Simulation summary

Task: estimate the SevenNet-0 (machine-learned potential) result for Hf3SiO8 in Immm.
Answer: average volume per atom 12 Å^3/atom

Task: estimate the PBEsol result for AlGaSb₂ in P3m1.
Answer: average volume per atom 29 Å^3/atom

Q: What does PBE give for VNbO4 in P21 (no spin)?
A: The average volume per atom is 11 Å^3/atom.

Q: What does r²SCAN give for Cd₂S₃SeZn₂ in R3m ([0001] axis strained by +3%, remaining dimensions unchanged)?
A: The me* is 0.14 m0.

Task: estimate the BLYP result for zinc-blende SZn (-1.5% equibiaxial strain in (001)).
Answer: average volume per atom 21 Å^3/atom
Experiment gives unstrained SZn (F-43m) a volume of 19.09 Å³/atom (diffraction).

Task: estimate the LDA+U result for O₆Sr₂TiZr in I4/m (remark: doubtful: it includes the strain energy of another functional's geometry).
Answer: structural energy difference relative to the P4/mmm form -38.30 meV/atom

Q: What does r²SCAN give for Ni3Nb2O8 in C2/c?
A: The total magnetic moment per atom is 0.0 μB/atom.

Q: What does PET-OMat-S (machine-learned potential) give for B₂CoFe in P2₁/m (under uniaxial strain of +1% in the [100] direction)?
A: The average volume per atom is 8 Å^3/atom.

Task: estimate the PBE result for a two-dimensional (2D) nanosheet of Se₄TaW (+1% in-plane uniaxial strain perpendicular to the shortest lattice vector).
Answer: mean density of states in a window of roughly ±0.2 eV centred on EF 0.532 states/eV per atom, elastic strain energy 0.881 meV/atom and 2D uniaxial stress σ (positive in tension) 0.900 N/m

Task: estimate the GW (G₀W₀@PBE) result for BiCl₂CuS in Cmcm.
Answer: theoretical direct gap Eg,dir 1.208 eV
As measured, it has an optical gap of 1.25 eV (at an unstated temperature, by diffuse reflectance, on a polycrystalline sample).

Q: What does PBE give for CsCl-type SiRu in Pm-3m (remark: without LO-TO splitting)?
A: The ω_max(Γ) is 224 cm-1.

Task: estimate the r²SCAN result for B2 MoW.
Answer: average volume per atom 16 Å^3/atom

Task: estimate the PBE result for CaIrO3-type Ga2O3 in Cmcm.
Answer: ΔEf -1.6 eV per atom
Experimentally, Ga2O3 (C2/m) has a formation enthalpy of -2.24 eV/atom (298 K).

Task: estimate the PBE result for Al₄CuPt in P4/mmm (under 4 GPa).
Answer: lattice parameter a 4.169 Å, c 5.725 Å, crystallographic density Dx 6.115 g/cm^3, average distance from each atom to its closest neighbor 2.514 Å, shortest Al–X distance (X in the first shell) 2.507 Å and longest center-to-vertex distance in the Al coordination polyhedron 2.948 Å

Q: What does PBE give for BaO₆PbSn₂ in I4̄2m ((001) plane strained biaxially by +3%, remaining dimensions unchanged) (remark: doubtful)?
A: The hole effective mass mh* harmonically averaged over directions is 1.488 m0.

Task: estimate the MACE-MPA-0 (machine-learned potential) result for MgO₅Zn₄ in I4̄.
Answer: modulus of rigidity (Hill average) 42.35 GPa, VRH Young's modulus 114.3 GPa, C11 171.3 GPa, C12 96.05 GPa, C13 112.1 GPa and C33 155.6 GPa

Q: What does PBE+U give for Ge₂O₆TlV in C2/c?
A: The lattice parameter a is 10.44 Å, the unit-cell parameter b is 9.504 Å, the c is 5.654 Å and the conventional-cell β is 104.4 °.

Task: estimate the PET-OMat-S (machine-learned potential) result for Au₃BrCl₂IRb in P4/mmm (remark: doubtful: it relaxed to a cell whose proportions differ from the given one's by over 8%; without LO-TO splitting).
Answer: ω_max(Γ) 297 cm-1

Q: What does MACE-MPA-0 (machine-learned potential) give for AsIn₆Sb₅ in Cm?
A: The Debye characteristic temperature from elastic data is 182.2 K.

Task: estimate the PBEsol result for GeO₈SiSn₂ in C2 (-0.75% equibiaxial strain in (100)).
Answer: elastic strain energy 0.304 meV/atom and mean biaxial stress (tension positive) -0.229 GPa

Q: What does r²SCAN give for CInSnV in P3m1 (under 0.5 GPa)?
A: The total magnetic moment per atom is 0.4 μB/atom.

Q: What does LDA+U give for Na2FeO3 in Cmc21 (+0.5% biaxial strain in the (001) plane) (remark: doubtful)?
A: The hole effective mass mh* harmonically averaged over directions is 2.268 m0.

Q: What does PBE give for Hg₃Pb₃S₂Se₄ in P4mm (fixed Pb₃Cd₃S₂Se₄ cell) (remark: doubtful)?
A: The mean density of states in a window of roughly ±0.4 eV centred on EF is 0.220 states/eV per atom.

Task: estimate the LDA result for ClMoPZr in Pmm2 (remark: doubtful: it includes the strain energy of another functional's geometry).
Answer: ΔEf -0.8 eV per atom

Task: estimate the PET-OMAD-S (machine-learned potential) result for Br₂Li₄Se₂Sr in P4/mmm (under uniaxial strain of +1.5% in the [110] direction).
Answer: average volume per atom 25 Å^3/atom

Task: estimate the PBE+D3(BJ) result for WS2 in P63/mmc (+3% biaxial strain in the (0001) plane).
Answer: static εr 12

Task: estimate the PBE+U result for Al₉GdNi in P6₃/mmc.
Answer: total magnetic moment per atom 0.7 μB/atom

Q: What does PET-OMat-S (machine-learned potential) give for CaSi₂Tl₂ in P4mm?
A: The modulus of rigidity (Hill average) is 19.57 GPa, the VRH Young's modulus is 49.91 GPa, the C11 is 55.52 GPa, the C12 is 29.40 GPa, the C13 is 25.74 GPa and the C33 is 60.27 GPa.

Q: What does LDA give for a sheet of CdCl2 (+1.6% biaxial strain in its plane)?
A: The elastic strain energy is 1.777 meV/atom and the average in-plane stress σ2D (+ tensile, − compressive) is 0.680 N/m.

Q: What does PBE give for FHSc in F4̄3m?
A: The ΔEf is -1.8 eV per atom.

Q: What does MACE-MPA-0 (machine-learned potential) give for Li4Au2InSn in R3m?
A: The B0 is 55 GPa.

Task: estimate the rev-vdW-DF2 result for Mo₄S₄Se₃Te in Pm.
Answer: hole effective mass mh* harmonically averaged over directions 1.005 m0